Simulation summary

| crystal | symmetry | method | formation energy [eV atom⁻¹] | expt. |
|---|---|---|---|---|
| TlTaO3 | Pm-3m | r2SCAN | -2.38 | - |
| AgPt3F16 | P-1 | r2SCAN | -1.38 | - |
| Mg3Al6Mo4Se6S14 | P3 | r²SCAN+rVV10 | -1.11 | - |
| Ba8Sr8Ca7GdMo8O47N | P1 | r2SCAN | -2.90 | - |
| BiScO4 | Cmmm | r²SCAN+rVV10 | -2.20 | - |
| CuO2 | Pnnm | r²SCAN+U+rVV10 | -0.39 | - |
| Mn3Fe2Ge2Si | Ibam | r2SCAN | -0.15 | - |
| W7Tc5Zn2Si22 | Cmmm | r2SCAN | -0.37 | - |
| Mg4Ti3N6 | R-3m | r2SCAN | -1.43 | - |
| Bi2Cu4O5 | C2 | r2SCAN | -0.83 | - |
| CuZn23O24 | Cmmm | r²SCANh | -1.53 | - |
| K2Zn3Se4 | Ibam | HSE06 | -1.04 | - |
| Li2MgNi3O8 | P4332 | r2SCAN | -1.59 | - |
| Ni2Pt | I4/mmm | r2SCAN | -0.06 | - |
| Ba2Sr3CaSi2O10 | Cmcm | HSE06 | -3.03 | - |
| SiSe2 | P-3m1 | r²SCAN+rVV10 | -0.40 | SiSe2 (Ibam): formation enthalpy = -180 kJ/mol (298 K, thermochemical tables) |
| KCo2P2 | I4/mmm | r2SCAN | -0.58 | - |
| HgCd(OH)2F2 | P21 | HSE06+D3 | -1.34 | - |
| Ti3Pt2C2 | R-3m | r2SCAN | -0.89 | - |
| PdH2S4 | C2/m | r²SCAN+rVV10 | -0.12 | - |
| FePd3In | Cmmm | r2SCAN | -0.36 | - |
| VMoC | Pna21 | r2SCAN | -0.38 | - |
| UNi3 | P-4m2 | r2SCAN | -0.21 | - |
| TlAg7CuMg16Ga7S32 | P-42m | r²SCANh | -1.15 | - |
| PbCu5Pt2O12 | Pn-3 | r2SCAN | -0.70 | - |
| Ni2Cu3Bi | P4/nmm | r2SCAN | 0.06 | - |
| Cd2SnO4 | Pbam | r2SCAN | -1.55 | - |
| Na2S2O7 | P-1 | r2SCAN | -1.74 | - |
| TiWO5 | Cmcm | r²SCAN+U | -2.62 | - |
| RbHf12B16Bi7 | P3m1 | r²SCAN+rVV10 | -0.77 | - |
| La2IrTa3O12 | P-31m | r²SCANh | -3.03 | - |
| BeThN2 | Pnma | r2SCAN | -1.53 | - |